compound & symmetry & case & observed & theory & remark & result \\
\hline
BiSb₃Se₃Te₃ & Cm, no. 8 & - & - & PBE+D3 & - & enthalpy of formation -0.23 eV/atom \\
MgO₃Ti & - & slab cut parallel to the (0001) plane, thickness ≈ 9 Å & - & DFT (LDA) & - & ionization energy 6.33 eV \\
WMoS2Se2 & P-6m2 & neutral Mo-on-Se antisite, 24-atom cell & - & rev-vdW-DF2 & - & average outward displacement of the defect's nearest neighbors -0.052 Å; maximum host-atom displacement 0.061 Å \\
B₂ScTa & Pmn2₁, no. 31 & (100)-oriented surface, d_slab = 9.4 Å & - & DFT-PBEsol & - & electron work function 3.66 eV \\
Ba₂BiO₆Ta & Pm, no. 6 & - & - & DFT-PBE & - & a-axis length 4.079 Å; b lattice parameter 8.046 Å; length of lattice vector c 5.571 Å \\
rock salt LaSe & Fm-3m, no. 225 & neutral La vacancy, 32-site supercell & - & DFT-PBE & - & average outward displacement of the defect's nearest neighbors -0.020 Å; maximum host-atom displacement 0.020 Å \\
Sb4Se3Te3 & - & sheet & - & PBEsol+D3 & doubtful & ionization energy 5.23 eV \\
Ge₂Pt₃SiTi₃ & P3m1, no. 156 & (11-20)-oriented surface, d_slab = 8.4 Å & - & DFT-PBE & doubtful: the gap is so narrow that the bands may be crossed or inverted & computed direct gap Eg,dir 0.085 eV \\
F₃H₆LaY₂ & R-3m, no. 166 & - & - & DFT-PBEsol & - & bulk elastic modulus 68 GPa \\
MoSe₂Te₂Zr & P3m1, no. 156 & As on the Se site (next to 3 Zr), substitution level 1/8 & - & rev-vdW-DF2 & - & electronic density of states near the Fermi level (within about 0.4 eV) 0.417 states/eV per atom \\
alpha-Ga₂O₃ & R-3c, no. 167 & - & Ga2O3 (C2/m): formation enthalpy -1089 kJ/mol (298 K, Kubaschewski thermochemical tables) & DFT (LDA) & - & enthalpy of formation -2.13 eV/atom \\
SiC & I4/mmm & under +2% of biaxial strain in the (001) plane & - & DFT-PBEsol & - & a-axis length 2.912 Å; length of lattice vector c 3.989 Å \\
rock salt CZr & - & (001)-oriented surface, d_slab = 9.4 Å & CZr (Fm-3m): mean surface energy 0.9 J/m² & DFT (LDA) & doubtful: it includes the strain energy of another functional's geometry & surface energy γ 1.99 J/m^2 \\
HfYZr₂ & Pmm2, no. 25 & - & - & AM05 & - & atomic volume 24.0 Å3/atom \\
Zn2CdGa2GeO8 & Cm & - & - & PBE+D3(BJ) & doubtful & directional harmonic mean hole mass ⟨1/mh*⟩⁻¹ 2.129 mₑ \\
CsCl-type CuSc & - & - & volume 17.26 Å³/atom (diffraction) & DFT-r2SCAN & - & atomic volume 16.9 Å3/atom \\